According to rev-vdW-DF2, 1T-niobium(IV) telluride has a volume of 26.7 Å³ per atom. In experiments on NbTe2 (C2/m), the volume is 26.20 Å³/atom (diffraction).
At the vdW-DF3-opt2 level, triclinic C₇H₁₁NO₅ in P1̄, no. 2 (-2% uniaxial strain along [010]) shows a calculated smallest direct gap of 2.737 eV.